Calculated properties

Within PET-OMat-S (machine-learned potential), SrCo5P2 [Immm] is found to have an elastic-constant Debye temperature T_D of 463.6 K.
Within optB88-vdW, a substitutional indium impurity at the tin site (site 1 of 2) in MoReSn2S8 [P1] (1 in 6) is found to have a DOS within ~0.4 eV of E_F of 0.394 states/eV per atom.
Within PBEsol+DMFT, a (001) thin film of Fe4Zn3 (about 10 Å thick ({100} on the underlying cubic axes), with Hg for the outermost Zn) is found to have a largest persistent d-electron local moment in the paramagnet of 1.659 Bohr magnetons, a largest instantaneous d-shell magnetic moment of 2.277 Bohr magnetons and a quasi-particle mass in units of the bare band mass of 3.652.
Within HSE06, a (10-10) slab of Pt3Te2 [R32] (7.8 Å film) is found to have a DOS within ~0.2 eV of E_F of 0.278 states/eV per atom.
A neutral iridium vacancy in Zr4IrGa [I422] (24-atom cell) was studied in r2SCAN+SOC, where its DOS within ~0.4 eV of E_F equals 0.999 states/eV per atom.
Within r2SCAN, a substitutional arsenic impurity at the tellurium site in Y4GeBi2Te [P2/m] (1 in 4) is found to have a ΔE_sub of 0.02 eV.
A (100) film of Sr2Ni3 (about 8 Å thick) was studied in r2SCAN (remark: doubtful: the cells may be in different spin or electronic states, so their differences needn't come from the stated change), where its DOS within ~0.2 eV of E_F equals 1.117 states/eV per atom.
Within PBEsol, Co2PtNi2Al5 [P4/mmm] is found to have a C33 of 219.5 GPa, a C44 of 122.9 GPa, a Poisson's ratio (Hill) of 0.303, a polycrystalline longitudinal sound velocity of 6.215 km s⁻¹, a speed of sound (shear waves, polycrystal) of 3.302 km s⁻¹ and an elastic-constant Debye temperature T_D of 479.1 K.
Within PBEsol, a substitutional hafnium impurity at the uranium site in UIr2Si2 [I4/mmm] (1 in 6) is found to have a DOS within ~0.4 eV of E_F of 1.222 states/eV per atom, a spin polarization ratio near the Fermi energy of 13.70 %, a total magnetic moment per cell of 2.383 Bohr magnetons and a max. atomic spin moment m_s of 1.718 Bohr magnetons.
Within HSE12s, a (10-10) slab of Y6RuSb2 [P-62m] (21.1 Å film) is found to have a DOS within ~0.2 eV of E_F of 0.753 states/eV per atom.
Within r2SCAN, YFeCrSi2 [I-4m2] is found to have a DOS within ~0.2 eV of E_F of 0.468 states/eV per atom, a spin polarization ratio near the Fermi energy of -19.28 % and a max. atomic spin moment m_s of 2.385 Bohr magnetons.
A substitutional palladium impurity at the rhodium site in RhPtGe [F-43m] (1 in 8) was studied in r2SCAN-L, where its DOS within ~0.4 eV of E_F equals 0.324 states/eV per atom.
Within HSE06, a substitutional sulfur impurity at the chlorine site in a sheet of InAlCl6 (1 in 24) is found to have a calculated maximum gap around the Fermi energy of 2.410 eV, a calculated gap between the highest occupied and lowest unoccupied levels of 2.410 eV, a total magnetic moment per cell of 1 Bohr magnetons and a max. atomic spin moment m_s of 0.672 Bohr magnetons.
HfTaGe [P4/nmm] was studied in PET-MAD-S 1.6 (machine-learned potential), where its enthalpy of formation equals -0.61 eV/atom.
Within r2SCAN, a substitutional gallium impurity at the titanium site (next to 1 S and 5 Se) in a sheet of Hf3Ti2S4Se6 (1 in 4) (remark: doubtful: a label or description may not fit the structure that was computed) is found to have an average distance from the dopant site to its 6 nearest neighbors of 2.766 Å.
Sr2PtZn3Ga4 [P-4m2] was studied in HSE06, where its DOS within ~0.4 eV of E_F equals 0.369 states/eV per atom.
Within r2SCAN+D3(BJ)-ATM, a neutral selenium vacancy (site 7 of 9) in Ta2Se9 [P-1] (44-atom cell) is found to have a calculated maximum gap around the Fermi energy of 0.703 eV and a calculated gap between the highest occupied and lowest unoccupied levels of 0.703 eV.
Within HSE06, a (11-20) slab of BaScIrO6 [P312] (8.0 Å film) is found to have a work function of 6.18 eV.
Within r2SCAN, L12 Mn3Ge is found to have a lattice parameter a of 3.785 Å. Experimentally, Mn3Ge (Pm-3m) has a = 3.802 Å (powder, X-ray Rietveld refinement).
Within AM05, a substitutional gallium impurity at the germanium site in Ag2ZnGeTe4 [I-4] (1 in 4) (remark: doubtful: it includes the strain energy of another functional's geometry) is found to have a ΔE_sub of -0.59 eV.
Within HSE06, a (001) slab of Ta2WO6 [P4_2/mnm] (4.2 Å film) is found to have a DOS within ~0.2 eV of E_F of 0.574 states/eV per atom.
W substituting for Cr in CrMnRh6 [P4/mmm] (1 in 4) was studied in GAM, where its DOS within ~0.4 eV of E_F equals 1.093 states/eV per atom, its spin polarization ratio near the Fermi energy equals 26.69 %, its total magnetic moment per cell equals 16.7 Bohr magnetons and its max. atomic spin moment m_s equals 3.614 Bohr magnetons.
Within HISS, the (11-20) surface of YGaGe [P3m1] (4.1 Å film) is found to have a calculated band gap of 0.00 eV.
Within r2SCAN, a substitutional sodium impurity at the lithium site in LiIrF6 [R-3] (1 in 4) is found to have a total magnetic moment per cell of 8 Bohr magnetons and a max. atomic spin moment m_s of 1.061 Bohr magnetons.
Si substituting for Al (next to 6 Ni and 2 Ru) in RuNi2Al3 [P-3m1] (1 in 18) was studied in PET-MAD-S 1.6 (machine-learned potential), where its ΔE_sub equals 0.47 eV.
Within PBEsol, a (110) slab of Co4Ni3 [Immm] (4.0 Å film) is found to have a magnetic moment per atom of 1.30 Bohr magnetons per atom.
CdHgSSe [P3m1] was studied in HSE12s, where its calculated maximum gap around the Fermi energy equals 0.575 eV and its calculated gap between the highest occupied and lowest unoccupied levels equals 0.575 eV.
Within HSE06, ZrNbIr10 [C2/m] is found to have a calculated band gap of 0.00 eV.
Within HISS, a neutral gold-on-germanium antisite in CaAu2GaGe [P4/nmm] (30-atom cell) is found to have a DOS within ~0.4 eV of E_F of 0.335 states/eV per atom.
La2YSb2 [P4/mbm] was studied in r2SCAN (remark: doubtful: it includes the strain energy of another functional's geometry), where its enthalpy of formation equals -1.22 eV/atom.
Within HSE06, a substitutional selenium impurity at the sulfur site (next to 2 Nb and 1 W) in a sheet of NbWSnS6 (1 in 30) is found to have a DOS within ~0.4 eV of E_F of 0.221 states/eV per atom.
Within N12-SX, a substitutional nitrogen impurity at the oxygen site (next to 1 Hf and 1 Zr) in Ba3Hf2ZrO9 [P-3m1] (1 in 18) is found to have a total magnetic moment per cell of 1 Bohr magnetons.